Li2Pb2TeSe2 [R-3m] by HSE06 with spin-orbit coupling => computed E_gap 1.00 eV
alpha-La2S3 by r2SCAN+rVV10 => computed E_gap 1.28 eV [expt.: La2S3 (phase not stated): band gap 2.7 eV]
Ba2GaAs2F [Ibam] by HSE06+D3 => computed E_gap 1.28 eV
β-CdP2 [P43212] by HSE06 hybrid DFT => computed E_gap 2.14 eV [expt.: band gap 2.02 eV (single crystal, 293 K)]